formula & space group & case & functional & remark & result & experimental value \\
\hline
monoclinic Sn₅O₆ & P2₁/c & under uniaxial strain of +2% in the [001] direction & PBE+D3(BJ) & - & longest distance from Sn to its first shell of neighbours 2.156 Å; mean transverse strain -0.749 % & - \\
rhombohedral SnSi₄ & R3̄m & - & GGA-PBEsol & - & density 3.392 g/cm³; mean distance to the nearest neighbour 2.393 Å; lattice constant a 3.992 Å; lattice constant c 49.16 Å; mean distance from the Sn site to its 4 nearest neighbours 2.534 Å & - \\
Mg3ZnO4 & C2/c & - & MACE-MPA-0 (machine-learned potential) & - & energy relative to the C2/m order with 42% unlike pairs -0.174 meV/atom & - \\
hexagonal HfCoGa & P6̄2m & biaxially strained by -4.5% in the (101̄0) plane & GGA-PBEsol & - & volume 14 Å³/atom & - \\
phase III Na₂SO₄ & - & - & GGA-PBE & - & density 2.578 g/cm³; mean distance to the nearest neighbour 1.746 Å; lattice constant a 5.725 Å; lattice constant b 9.079 Å; lattice constant c 7.040 Å; mean distance from the S site to its 4 nearest neighbours 1.498 Å & density 2.697 g/cm³ (III, 298 K), a = 5.627, b = 8.966, c = 6.974 Å (diffraction, on the paper's own axes) \\
rhombohedral Y₂PtSnO₆ & R3̄ & - & SevenNet-0 (machine-learned potential) & without LO-TO splitting & highest zone-center phonon 548 cm-1 & - \\
corundum-type In₂O₃ & R3̄c & biaxially strained by -1.6% in the (0001) plane & GGA-PBEsol & - & lattice constant a 5.430 Å; lattice constant c 14.81 Å; density 7.316 g/cm³; mean distance to the nearest neighbour 2.118 Å; shortest distance from O to its first shell of neighbours 2.118 Å; longest distance from O to its first shell of neighbours 2.248 Å & unstrained In2O3 (hexagonal, R-3c): density 7.311 g/cm³; unstrained In2O3 (α, corundum, R-3c): a = 5.487, c = 14.51 Å \\
tetragonal MgTiO₃ & P4mm & - & GGA-PBEsol & doubtful & hole mass (harmonic mean over directions) 1.341 m_e & - \\
orthorhombic SrPbTi₂O₆ & Pmm2 & under uniaxial strain of +2.4% in the [010] direction & GGA-PBE & - & volume 14 Å³/atom & - \\
monoclinic InGaAl₂O₆ & Cm & - & MACE-MPA-0 (machine-learned potential) & - & volume 11 Å³/atom & - \\
monoclinic SnSi₂Ge₃ & Cm & atomic ordering with Cm symmetry & r²SCAN & - & volume 24 Å³/atom & - \\
BaTiO3 & Amm2 & +0.75% biaxial strain in the (010) plane & GGA-PBEsol & - & longest distance from Ba to its first shell of neighbours 2.946 Å; strain normal to the (010) plane -0.323 % & - \\
Hf3Nb2C5 & R-3m & at 10 GPa & LAK & - & density of states within about 0.2 eV of the Fermi level 0.258 states/eV per atom & - \\
tetragonal Mn₄Co₄CN & P4/mmm & - & GGA-PBEsol & - & volume 10 Å³/atom & - \\
orthorhombic CsRbPdIBr₅ & Imm2 & sheared by +4.5% between the [010] and [100] axes & HSE06@PBE & - & calculated band gap 1.0 eV & - \\
tetragonal IrNi₃Si₈ & P4/mmm & - & GGA-PBE & - & volume 14 Å³/atom & - \\
rhombohedral InGaNSb & R3m & under uniaxial strain of -0.8% in the [0001] direction & GGA-PBEsol & - & lattice constant a 3.886 Å; lattice constant c 19.61 Å; density 6.221 g/cm³; mean distance to the nearest neighbour 2.180 Å; shortest distance from Sb to its first shell of neighbours 2.561 Å; longest distance from Sb to its first shell of neighbours 2.844 Å & - \\
In2CS & R3m & -1% biaxial strain in the (0001) plane & PET-OMat-S (machine-learned potential) & - & volume 21 Å³/atom & - \\
monoclinic Al₆PAs₅ & Pm & - & r²SCAN & - & lattice constant a 6.907 Å; lattice constant b 3.991 Å; lattice constant c 9.770 Å; density 3.498 g/cm³; mean distance to the nearest neighbour 2.428 Å; β of the conventional cell 90.03 ° & - \\
tetragonal SrCaZr₂O₆ & P4/mmm & - & MACE-MPA-0 (machine-learned potential) & - & volume 15 Å³/atom & - \\
monoclinic Ag₂Nb₄O₁₁ & C2/m & - & r2SCAN+rVV10 & - & calculated band gap 2.0 eV & Ag2Nb4O11 (R3c): band gap 3.1 eV \\
TaSnSe4 & - & sheet, -1.5% uniaxial strain along a shortest lattice vector & GGA-PBE & - & work function 5.2 eV & - \\
GeSiO4 & Cmmm & +0.8% uniaxial strain along [100] & revPBE+D3(BJ) & - & hole mass (harmonic mean over directions) 1.325 m_e; energy relative to the unstrained cell 0.779 meV/atom; uniaxial stress, positive in tension 3.740 GPa & - \\
trigonal Sc₂InN₃ & P3̄m1 & biaxially strained by +3% in the (0001) plane, cell otherwise fixed & HSEsol & - & calculated smallest direct gap 3.408 eV & - \\